| Crystal | Space group | Case | Method | Volume per atom [Å³ per atom] | observed |
|---|---|---|---|---|---|
| RbMgSb | P4/nmm | - | DFT-HSE06 | 34.2 | - |
| Pb₂Hg₂STe₃ | C2/m | - | DFT-PBEsol | 28.3 | - |
| C₁₀H₈As₃O₆Nb | C2 | - | r²SCAN+D3(BJ) | 13.5 | - |
| Zr₈In₄Al₃Ga | I4/mmm | - | PET-OMat-S (machine-learned potential) | 20.7 | - |
| Y2FeAu | P4/mmm | +0.75% biaxial strain in the (001) plane | DFT-PBEsol | 20.4 | - |
| NdNi10Ga3 | Fmm2 | - | DFT-PBE | 13.1 | - |
| wurtzite-derived Mg₂SbN₃ | Cmc2₁ | - | DFT-r2SCAN | 13.5 | - |
| La2HfRh4Ge3 | P-4m2 | -2% biaxial strain in the (100) plane | DFT-PBEsol | 18.4 | - |
| Cr₂Co₂C | R3̄m | - | vdW-DF2 | 11.0 | - |
| Mg₃HgN₂O | P4/mmm | - | rVV10 | 12.3 | - |
| KNaBi₂Ti₄O₁₂ | Amm2 | - | DFT-HSE06 | 13.1 | - |
| MnAu8Cu2 | C2/m | -0.75% biaxial strain in the (100) plane | PET-OMat-S (machine-learned potential) | 16.6 | - |
| rhombohedral LaNiO₃ | - | - | DFT-PBEsol | 10.9 | volume 11.30 Å³/atom (diffraction) |
| Ti₃Ru₂Cu | P4/mmm | - | DFT-PBEsol | 14.1 | - |
| MgGeZnSe₃ | P3m1 | P = 1 GPa | WC | 20.5 | - |
| Mn₃Cu₂Ag₃ | Immm | - | DFT-r2SCAN | 15.3 | - |